Simulation summary

olivine NiLiPO4 was studied in r2SCAN+D3 (remark: with HSE06's ε∞), where its highest Γ-point phonon frequency including LO-TO splitting equals 1185 cm⁻¹.
Within vdW-DF2, Pd3Pb [Pm-3m] is found to have a cell length a of 4.279 Å. As measured, it has a = 4.036 Å (single crystal, powder X-ray diffraction).
Within HSE06+D3, cubic Laves phase Rh2Ho is found to have a volume per atom of 16 Å3/atom. In the lab, it shows a volume of 17.06 Å³/atom (diffraction).
Within MS2, PbTlI3 [Cmcm, No. 63] is found to have a volume per atom of 41 Å3/atom. In experiments on it, the volume is 40.81 Å³/atom (diffraction).
AlFe3 [Fm-3m, No. 225] was studied in LAK, where its volume per atom equals 13 Å3/atom.
CaI2 [P-3m1] was studied in vdW-DF-cx, where its cell length a equals 4.436 Å and its cell length c equals 6.982 Å. Measurements on it find a = 4.48, c = 6.96 Å (diffraction).
Within MS2, wittichenite Cu3BiS3 (remark: it relaxed far from the starting structure) is found to have a cell length a of 6.393 Å, a cell parameter along the b axis of 7.493 Å and a cell length c of 10.603 Å. In experiments on it, a = 6.716, b = 7.723, c = 10.395 Å (diffraction, on the paper's own axes).
Within r2SCAN+D3, Co3V [P6_3/mmc, No. 194] is found to have a V spin moment of 1.14 μ_B and a Co spin moment of 1.17 μ_B.
chalcopyrite AlCuS2 was studied in r2SCAN, where its shear modulus of a randomly oriented polycrystal equals 38.7 GPa, its Young's modulus of a randomly oriented polycrystal equals 101 GPa, its ν_iso equals 0.309, its elastic constant C11 equals 119 GPa, its elastic constant C13 equals 73.4 GPa and its elastic constant C44 equals 53.4 GPa.
Within r2SCANh, B6O [R-3m] is found to have a formation energy from the elements of -0.8 eV atom⁻¹.
ilmenite TiNiO3 (structure relaxed with r2SCAN+D4) was studied in HSE06 (remark: on the structure from r²SCAN+D4, of the electrons alone, at long wavelengths), where its real part of the refractive index equals 2.27 and its refractive index anisotropy (Δn) equals 0.153.
Within QSGW, Li2O [Fm-3m] (on the r2SCAN structure) is found to have a theoretical energy band gap of 10.1 eV. Experiment gives it a band gap of 8.0 eV (single crystal).
B1 LaTe was studied in B3LYP, where its cell length a equals 6.570 Å. In experiments on it, a = 6.422 Å (diffraction).
Within PBE, altaite (PbTe) (remark: without LO-TO splitting) is found to have a highest phonon wavenumber at q = 0 (without LO–TO splitting) of 24 cm⁻¹. Experiment gives it a highest zone-centre phonon of 31.46 cm⁻¹ (rocksalt, 296 K, inelastic neutron scattering).
BaB6 [Pm-3m, No. 221] was studied in r2SCAN, where its formation energy from the elements equals -0.5 eV atom⁻¹. Experiment gives it a formation enthalpy of -79.6 kcal/mol (298 K).
Within rVV10, BN [F-43m] is found to have a volume per atom of 6 Å3/atom. Measurements on it find a volume of 5.91 Å³/atom (diffraction).
Within RPBE, chalcopyrite GaLiTe2 is found to have a volume per atom of 32 Å3/atom.
Mn2ZnAs2 [P-3m1] (on the r2SCAN structure) was studied in HISS, where its theoretical energy band gap equals 1.3 eV.
Within LAK, SnP2S6 [R3, No. 146] is found to have a cell length a of 6.109 Å and a cell length c of 20.037 Å. Measurements on it find a = 5.999, c = 19.424 Å (layered rhombohedral R3, hexagonal setting).
langasite-type TaGa3Ca3Si2O14 was studied in BLYP, where its theoretical minimum direct band gap equals 3.96 eV.
Within LAK, matlockite-type BaClF is found to have an elastic constant C33 of 68.8 GPa, an elastic constant C44 of 21.8 GPa and an elastic constant C66 of 25.4 GPa. Experimentally, BaClF (P4/nmm) has a C33 of 65.6 GPa (sound velocities), a C44 of 20.4 GPa (sound velocities) and a C66 of 23.8 GPa (sound velocities).
pyrochlore Ti2Y2O7 was studied in PBE (remark: without LO-TO splitting), where its highest phonon wavenumber at q = 0 (without LO–TO splitting) equals 750 cm⁻¹.
KB3O5 [P2_1/c, No. 14] was studied in PBE0, where its volume per atom equals 12 Å3/atom.
Within r2SCAN, harmonic, ZnO (remark: without LO-TO splitting) is found to have a highest phonon wavenumber at q = 0 (without LO–TO splitting) of 543 cm⁻¹. Experiment gives it a highest zone-centre phonon of 552 cm⁻¹ (the silent B1 mode, at 10 K, by inelastic neutron scattering, on a single crystal).
La10OSe14 [I41/acd] was studied in r2SCAN+rVV10, where its volume per atom equals 27 Å3/atom. In the lab, it shows a volume of 26.70 Å³/atom (293 K, diffraction).
NaCl-type TbN was studied in r2SCAN+D4, where its cell length a equals 4.914 Å. In the lab, it shows a = 4.922 Å (powder).
Within BEEF-vdW, orthorhombic MnTbO3 (remark: without LO-TO splitting) is found to have a highest phonon wavenumber at q = 0 (without LO–TO splitting) of 611 cm⁻¹. In the lab, MnTbO3 (Pnma) shows a highest zone-centre phonon of 612.2 cm⁻¹ (powder, polarized micro-Raman at room temperature).
Within B3LYP, wurtzite ZnS is found to have a cell length a of 3.883 Å and a cell length c of 6.364 Å. In the lab, it shows a = 3.82, c = 6.26 Å (hexagonal).
Cs3As [P63cm] was studied in LDA, where its formation energy from the elements equals -0.4 eV atom⁻¹.
Within vdW-DF3-opt2, MgSrF4 [P2_1, No. 4] is found to have a volume per atom of 13 Å3/atom. In the lab, it shows a volume of 13.20 Å³/atom (150 K, diffraction).
Within LAK, Mo2FeRbO8 [P-3m1, No. 164] is found to have a magnetic moment per atom of 0.4 μ_B/atom.
Within PBE+D3, B2 IrLu [Pm-3m, No. 221] is found to have a formation energy from the elements of -0.9 eV atom⁻¹. When it is measured, the formation enthalpy is -171 kJ/mol (298 K, high temperature calorimetry).